| compound | space group | case | method | remark | result | experimental value |
|---|---|---|---|---|---|---|
| monoclinic ordered Ge0.5Si0.5O2 | P2_1/c | - | DFT (PBE) | - | volume 9 Å³ per atom | - |
| Pt3RhAl4 | R3 | - | DFT (PBE) | - | energy of formation -1.0 eV per atom | - |
| WSe3 | P4/nmm | - | DFT (PBEsol) | - | volume 33 Å³ per atom | - |
| rhombohedral LaCr12C6 | R-3m | - | DFT (PBE) | - | volume 11 Å³ per atom | - |
| trigonal BaSr2S3 | P-3m1 | - | PBE0@PBE | - | calculated band gap 3.9 eV | - |
| CdZnSSe | P3m1 | +1.2% biaxial strain in the (0001) plane | SevenNet-0 (machine-learned potential) | - | energy relative to the unstrained cell 2.026 meV/atom; mean in-plane stress, positive in tension 1.070 GPa | - |
| orthorhombic NbWSi2 | Pmmm | at 3 GPa | DFT (PBE) | - | volume 15 Å³ per atom | - |
| orthorhombic ordered Sn0.5Si0.5O2 | Pmmm | at 20 GPa | DFT (PBE) | - | lattice constant a 2.927 Å; lattice constant b 6.234 Å; lattice constant c 6.335 Å; density 6.056 g/cm³; mean distance to the nearest neighbour 1.845 Å; shortest distance from Sn to its first shell of neighbours 1.904 Å | - |
| trigonal ordered HgSe0.5Te0.5 | P3m1 | -1.2% uniaxial strain along [11-20] | Stillinger-Weber (force field) | - | energy relative to the unstrained cell 0.618 meV/atom; uniaxial stress, positive in tension -0.527 GPa | - |
| rhombohedral ordered ZnS0.5Te0.5 | R3m | - | TPSS | - | volume 24 Å³ per atom | - |
| InAlO3 | Cc | - | HSE06@PBE | - | calculated band gap 3.8 eV | - |
| tetragonal CoNiSi4 | I4_1/amd | +0.8% uniaxial strain along [110] | DFT (PBE) | - | mean transverse strain -0.214 % | - |
| trigonal Ag3Cu4Al3 | P3m1 | - | EAM (force field) | - | lowest optical phonon at the zone centre (negative if imaginary) 26.00 cm⁻¹ | - |
| C15 Be2Ta | - | - | DFT (PBE) | - | density of states within about 0.2 eV of the Fermi level 0.617 states/eV per atom | - |
| trigonal PbVCSn | P3m1 | - | rev-vdW-DF2 | - | volume 20 Å³ per atom | - |
| trigonal ordered AlP0.25As0.25Sb0.5 | P3m1 | - | DFT (PBEsol) | - | shear modulus (Hill average) 32.51 GPa; Young's modulus (Hill average) 83.27 GPa; elastic constant C11 110.4 GPa; elastic constant C12 42.45 GPa; elastic constant C13 33.18 GPa | - |
| tetragonal PbSn4 | I-4m2 | - | DFT (PBE) | - | volume 38 Å³ per atom | - |
| cubic perovskite LaAlO3 | - | +1% biaxial strain in the (001) plane | hybrid DFT (HSE06) | - | calculated band gap 4.6 eV | unstrained LaAlO3 (perovskite, R-3c): band gap = 5.6 eV |
| monoclinic Pt2AuAg | P2/m | - | DFT (PBEsol) | - | volume 16 Å³ per atom | - |
| K2TaNbO6 | P4/mmm | +1.5% uniaxial strain along [100] | DFT (LDA) | - | lowest optical phonon at the zone centre (negative if imaginary) -217.1 cm⁻¹ | - |
| vacancy-ordered double perovskite Cs2SnCl6 | - | - | HSEsol | - | calculated smallest direct gap 3.908 eV | optical gap = 4.89 eV (powder, diffuse reflectance) |
| trigonal Cd2HgZn3S6 | P3m1 | - | DFT (PBEsol) | - | energy of formation -0.6 eV per atom | - |
| LaCeBr6 | P-6 | -2% uniaxial strain along [11-20] | DFT (PBE) | - | largest spin moment on one atom 0.957 μB; energy relative to the unstrained cell 1.005 meV/atom; uniaxial stress, positive in tension -0.449 GPa | - |
| moschelite (HgI) | - | at 3 GPa | rev-vdW-DF2 | - | hole mass (harmonic mean over directions) 0.345 m_e | - |
| tetragonal IrRhAl2 | P4/mmm | +1% biaxial strain in the (001) plane | DFT (r2SCAN) | - | strain normal to the (001) plane -0.787 % | - |
| trigonal MoSSe | P3m1 | - | PBE+D3(BJ) | - | calculated smallest direct gap 0.891 eV | - |
| tetragonal LaPtNiSi2 | I4mm | - | DFT (PBEsol) | - | energy of formation -0.9 eV per atom | - |
| monoclinic Sc5InN6 | C2/m | +2% biaxial strain in the (001) plane | DFT (PBEsol) | doubtful: the k-points may have missed a band edge, or a crossing of bands | mean electron mass 0.39 electron masses | - |
| ordered In0.5Ga0.5S0.25Se0.75 | - | free-standing 2D crystal, +4.8% biaxial strain in its plane | DFT (r2SCAN) | doubtful | ionization potential 6.1 eV | - |
| monoclinic Cu3V2FeO6 | C2/m | - | PBE+U | - | lattice constant a 11.66 Å; lattice constant b 3.077 Å; lattice constant c 9.115 Å; β of the conventional cell 119.1 ° | - |
| orthorhombic BiSbN2Cl2 | Cmmm | - | WC | doubtful | density of states within about 0.2 eV of the Fermi level 0.282 states/eV per atom | - |
| hexagonal ordered TiSi0.5Ge0.5 | P-6m2 | - | optB88-vdW | - | mean Fermi velocity 3.199 10⁵ m/s | - |